Simulation summary

* WMoSe4 (space group P-6m2), neutral missing molybdenum atom, biaxial ε_∥ = -1.2% on (0001), 24 atoms/cell: HSE03 theoretical largest energy gap near the Fermi level 0.440 eV, theoretical energy of the lowest unoccupied state relative to the highest occupied state 0.092 eV [experiment: Mo0.5W0.5Se2 (monolayer, P63/mmc): optical gap 1.63 eV (monolayer, 12 K, photoluminescence)]
* IrWO5 (space group Amm2), neutral missing tungsten atom, 28-site supercell: GGA-PBEsol D(E) averaged from about 0.4 eV below to about 0.4 eV above E_F 0.476 states/eV per atom
* Sn2Ge2Se5S3, 2D slab: PET-OMat-S (machine-learned potential) formation energy -0.24 eV/atom
* Sb2SeTe2 (space group Pm), 2D slab, number of layers: 2: PBE+D3(BJ) (remark: doubtful) conduction band minimum below the vacuum level 4.60 eV
* WCo2Ni2Si7 (space group R3m): GGA-PBE (remark: doubtful: it includes the strain energy of another functional's geometry) formation energy -0.30 eV/atom
* TaWMoN3 (space group P3m1), sodium substituting for tantalum, sublattice concentration 1/4: GGA-PBEsol D(E) averaged from about 0.4 eV below to about 0.4 eV above E_F 0.323 states/eV per atom
* HfZrAl6 (space group I4mm): SCAN D(E) averaged from about 0.4 eV below to about 0.4 eV above E_F 0.261 states/eV per atom
* Mg7ZnO8 (space group Cmmm), neutral missing magnesium atom (site 3 of 3), 32-site supercell: DFT-LDA (remark: doubtful: the moment doesn't fit the electron count, so bands are partly filled on this k-mesh) total spin magnetic moment of the cell 1.277 μ_B, maximum atom-resolved spin moment 0.151 μ_B
* trigonal Te (space group P3_121), (0001) surface plane, 14.0 Å thin film: GGA-PBEsol z_max − z_min of the slab's atomic positions 11.29 angstrom
* K2GeAs2 (space group Ibam), neutral missing germanium atom, relative to the pure elements, supercell of 30 atoms: r²SCAN+D3(BJ) (remark: doubtful: it includes the strain energy of another functional's geometry) formation energy 3.36 eV
* CrSBr (space group Pmmn), 2D slab, number of layers: 2: r²SCAN conduction band minimum below the vacuum level 5.49 eV
* CdHgZnS3 (space group P3m1), neutral missing cadmium atom (site 2 of 2), 36-site supercell: r²SCAN (remark: doubtful: the moment doesn't fit the electron count, so bands are partly filled on this k-mesh) total spin magnetic moment of the cell 1.556 μ_B, maximum atom-resolved spin moment 0.223 μ_B
* Hf2S3Se (space group P3m1), neutral missing selenium atom, relative to the pure elements, supercell of 24 atoms: GGA-PBE (remark: doubtful: it includes the strain energy of another functional's geometry) formation energy 1.48 eV
* ZnSiO3 (space group Imm2), neutral missing zinc atom, relative to the pure elements, supercell of 30 atoms: RPBE (remark: doubtful: it includes the strain energy of another functional's geometry) formation energy 3.94 eV
* ScMnNi2P2 (space group Pmc21), (010) surface, 6.9 Å film: GGA-PBEsol total magnetic moment per atom 0.45 μ_B/atom
* NbSe2 (space group P6_3/mmc), 2D slab, number of layers: 2: rev-vdW-DF2 (remark: doubtful) E_vac − E_F 5.75 eV
* CdHgSTe (space group R3m): Stillinger-Weber (force field) bulk modulus 51 GPa
* Sn2Ge3Si3 (space group Cm): GGA-PBEsol G_Hill 40.55 GPa, E_Hill 101.2 GPa, Poisson's ratio ν_H in the Hill approximation 0.248, hardness (Vickers, empirical estimate) 6.124 GPa
* Sn3Si5 (space group R3m): GGA-PBE D(E) averaged from about 0.4 eV below to about 0.4 eV above E_F 0.055 states/eV per atom
* Pd (space group Fm-3m): SevenNet-l3i5 (machine-learned potential) atomic volume 15.5 Å^3/atom [experiment: volume 14.75 Å³/atom (diffraction)]
* Li2MgTl (space group Fm-3m), (110) surface, 7.1 Å film: PW91 E_vac − E_F 3.58 eV
* B32 NaTl, (001) surface plane, 13.4 Å thin film: GGA-PBE E_vac − E_F 3.00 eV
* WSn2 (space group P6_222), (0001) surface plane, 12.5 Å thin film: HSE theoretical VBM–CBM gap 0.00 eV
* BiSbTe3 (space group C2/m), 2D slab, 1-layer-thick film: PBE+D3(BJ) formation energy -0.09 eV/atom
* D022 TaPd3, (100) surface plane, 5.9 Å thin film: DFT-LDA theoretical VBM–CBM gap 0.00 eV
* Hf3SSe4Te (space group P3m1), neutral missing selenium atom (site 2 of 4), relative to the pure elements, supercell of 36 atoms: PBE+D3(BJ) formation energy 3.96 eV
* PbSn2SSe2 (space group P-3m1), (10-10) surface plane, 14.5 Å thin film: GGA-PBEsol conduction band minimum below the vacuum level 4.28 eV
* Zn5SSe4 (space group I-4m2), (100) surface plane, 4.0 Å thin film: GGA-PBEsol theoretical minimum vertical band gap 2.425 eV [experiment: ZnS0.2Se0.8 (P63mc): band gap 2.84 eV (nanostructure, UV-vis absorption edge)]
* 3R-CaSi2, neutral missing silicon atom, 48-atom supercell at -1.2% equibiaxial strain parallel to (0001), Si-rich growth conditions: GGA-PBE (remark: doubtful: it includes the strain energy of another functional's geometry) formation energy 2.38 eV
* Pt4GeSi3 (space group P2_1/m), silver substituting for platinum (next to 2 Ge, 4 Pt and 4 Si), dopant: Ag, 12.5%: GGA-PBEsol D(E) averaged from about 0.4 eV below to about 0.4 eV above E_F 0.293 states/eV per atom
* BaCd2P2 (space group P-3m1), oxygen substituting for phosphorus, sublattice concentration 1/12: GGA-PBEsol (remark: doubtful: the moment doesn't fit the electron count, so bands are partly filled on this k-mesh) total spin magnetic moment of the cell 0.778 μ_B, maximum atom-resolved spin moment 0.116 μ_B
* ScInGa2O6 (space group R3), lead substituting for indium, sublattice concentration 1/4: GGA-PBEsol ΔE_sub 2.63 eV